Task: estimate the SCAN+rVV10 result for the (010) surface of Y2PdAuAl4 in Amm2, No. 38 (8.7 Å film) (remark: doubtful: it includes the strain energy of another functional's geometry).
Answer: surface energy γ 1.73 J/m2

Experiment gives Ni2SiO4 (Pnma) an ordered moment of 2.08 μB (for Ni, the larger of two sites' moments, at 2 K, by neutron diffraction, on a powder).
Task: estimate the DFT-LDA result for Ni2SiO4 spinel.
Answer: maximum atom-resolved spin moment 1.558 μB

Task: estimate the HSE12 result for the (001) surface of Sc2W2C3 in C2/m (5.2 Å film).
Answer: density of electronic states g(E) within roughly 0.2 eV on either side of the Fermi level 0.223 states/eV per atom

Task: estimate the HSE06 hybrid DFT result for Ga-site Hg (site 3 of 3) in InGa5Sb6 in P-4m2, No. 115 (1 in 10).
Answer: theoretical largest spacing between adjacent energy levels near the Fermi level 0.298 eV and theoretical highest occupied to lowest unoccupied eigenvalue gap 0.000 eV

Q: What does BEEF-vdW give for CuAgAu2O4 in P2_1/m, No. 11 (remark: doubtful: it includes the strain energy of another functional's geometry)?
A: The formation energy is -0.11 eV per atom.

Q: What does vdW-DF-cx give for the (110) surface of ZrPd2Ag in P4/mmm (7.3 Å film)?
A: The density of electronic states g(E) within roughly 0.2 eV on either side of the Fermi level is 0.431 states/eV per atom.

Q: What does HISS give for a sheet of Sr2CaI6 in C2/m (2 layers)?
A: The E_vac − E_VBM is 7.81 eV.

Q: What does HSE06 hybrid DFT give for V substituting for Si in orthorhombic BeSiN2 in Pna21 (1 in 8)?
A: The substitution energy E_sub is 1.72 eV.